First-principles data

Ti4S7Te [Pm] (-1% biaxial strain in the (001) plane) was studied in DFT (LDA), where its average DOS within approximately ±0.4 eV of the Fermi level equals 0.478 states/eV per atom.

Within DFT-PBEsol, In3AsSb2 [Imm2] (at 1 GPa) (remark: without LO-TO splitting) is found to have a highest Γ-point phonon frequency of 215 cm⁻¹.

In experiments on unstrained Cs2TiF6 (P-3m1), the volume is 18.59 Å³/atom (295 K, diffraction). Cs2TiF6 [P-3m1] (+0.75% biaxial strain in the (0001) plane) was studied in PET-OMat-S+D3(BJ) (machine-learned potential), where its average volume per atom equals 19 Å3/atom.

Within CHGNet 0.3.0 (machine-learned potential), ordered Mg0.5Hg0.5F2 [Cmmm] ((100) plane strained biaxially by -0.8%) is found to have a strain energy of 1.024 meV per atom and a ⟨σ_∥⟩ (tension positive) of -1.428 GPa.